First-principles data

- HfTiVN₃ in P3m1: HISS volume 10.1 Å³ per atom
- MoW₂Ru₃Ni₆ in C2/m: DFT-PBEsol volume 12.3 Å³ per atom
- TiCr5 in C2/m, -0.8% biaxial strain in the (010) plane: DFT-r2SCAN volume 11.9 Å³ per atom
- BaLaNi2As2 in P-3m1: HISS volume 22.0 Å³ per atom
- InAl₂PAs₂ in I4̄m2: PET-OMat-S (machine-learned potential) volume 24.4 Å³ per atom
- Ca₂La₄PdPt₅ in I4/mmm: DFT-r2SCAN volume 23.4 Å³ per atom
- InAl₂N₃ in P3m1, at 3 GPa: BLYP volume 12.6 Å³ per atom
- Bi2Ti4O11 in C2/m, +2% biaxial strain in the (001) plane: DFT-r2SCAN volume 12.5 Å³ per atom [measured: unstrained Bi2Ti4O11 (C2/m): volume 12.24 Å³/atom (diffraction)]
- Co2B in I4/mcm: AM05 volume 8.3 Å³ per atom [measured: volume 8.85 Å³/atom (diffraction)]
- Ta₂Se₃ in P2₁/m, -3% (010) biaxial strain: PET-OMat-S (machine-learned potential) volume 19.7 Å³ per atom
- Cs2PdI6 in Fm-3m: MACE-MPA-0 (machine-learned potential) volume 44.6 Å³ per atom
- MgIn₂GeN₄ in I4̄2m, -1.5% (100) biaxial strain: DFT-r2SCAN volume 13.4 Å³ per atom